Calculated properties

[GFN1-xTB (tight binding)] NiSi2 in Fm-3m, no. 225, -0.8% [001] uniaxial strain: cell volume per atom = 15.0 Å3/atom [measured: unstrained NiSi2 (Fm-3m): volume 13.17 Å³/atom (diffraction)]
[PET-MAD-S 1.6 (machine-learned potential)] Pb2SeTe in R-3m, no. 166, -1% (0001) biaxial strain: cell volume per atom = 32.1 Å3/atom